Calculated properties

At the r2SCAN meta-GGA level, hexagonal ZrTe (P-6m2, No. 187) (+0.8% biaxial strain in the (10-10) plane) shows a mean density of states in a window of roughly ±0.2 eV centred on E_F of 0.142 states/eV per atom, an E_strain of 1.640 meV per atom and an average in-plane normal stress (+ tensile, − compressive) of 1.379 GPa.
At the DFT (PBEsol) level, CoNiAgIr (Pmm2) (+1% uniaxial strain along [010]) shows a lowest optical phonon frequency at Γ (imaginary shown as negative) of 108.1 cm⁻¹.
According to r2SCAN meta-GGA, cubic CaBa3 (Fm-3m, No. 225) has a bulk modulus K of 10 GPa.
According to r2SCAN meta-GGA, orthorhombic In3SbS2 (Immm, No. 71) (at 0.5 GPa) has a lattice parameter along the a axis of 4.047 Å, a b of 5.833 Å, a c-axis length of 12.37 Å, a mass density of 6.032 g/cm^3, an average nearest-neighbor distance ⟨d_NN⟩ of 2.774 Å and an average S-site bond length (6 nearest neighbors) of 2.877 Å.
According to r²SCAN+D3(BJ), monoclinic AlNbO4 (C2/m) has an ε_∞ (isotropic average) of 3.915 and a directionally averaged long-wavelength refractive index of 1.979.
According to TPSSh, orthorhombic InAl2PAs2 (Imm2, No. 44) (at 2 GPa) has a calculated energy band gap of 2.07 eV.
According to DFT (PBEsol), GaAs has a V/N of 22.7 A^3/atom. Experiment gives it a volume of 22.59 Å³/atom (diffraction).
According to MS-B86bl, orthorhombic ZnAgAsO4 (Cmcm, No. 63) has a conduction-band effective mass of 0.27 mₑ.